First-principles data

compound; space group; system; lab value; functional; mean atomic volume [Å^3/atom]
ordered Sn0.125Si0.375Ge0.5; No. 38; +2.4% biaxial strain in the (001) plane; -; r²SCAN; 24
HgZnGaSb2; No. 10; -; -; PBE; 27
Te2MoO9; Cmmm; -; -; PET-MAD-S 1.6 (machine-learned potential); 15
rock-salt NbC; Fm-3m; -; volume 11.16 Å³/atom (diffraction); SCAN; 11
Pb3C5; No. 156; -; -; PBE; 16
HfZrCSe; No. 160; +1.2% biaxial strain in the (0001) plane; -; SevenNet-0 (machine-learned potential); 17
Al3NPSb; No. 156; +1.5% uniaxial strain along [11-20]; -; MACE-MPA-0 (machine-learned potential); 19
In2GaAsSb2; P3m1; +2% uniaxial strain along [1-100]; -; r²SCAN; 31
NaNbO3; Pm-3m; -; volume 12.24 Å³/atom (diffraction); r²SCAN; 12
Ir2Au2Ga3Si3; Pm; -; -; LDA; 16
PbCdS2; No. 156; at 3 GPa; -; r²SCAN; 28
WC-type MoN; P-6m2; -; MoN (P63mc): volume 10.01 Å³/atom (diffraction); PET-OMAD-S (machine-learned potential); 10
ordered Ti0.5Zr0.5N; No. 123; at 8 GPa; -; PBEsol; 10
GeAs2S2Te2; I-4m2; -; -; PBEsol; 24
ordered Sn0.5Si1.5GeC; No. 6; -0.8% biaxial strain in the (010) plane; -; r²SCAN; 16
NiAu; No. 187; -; -; PBEsol; 14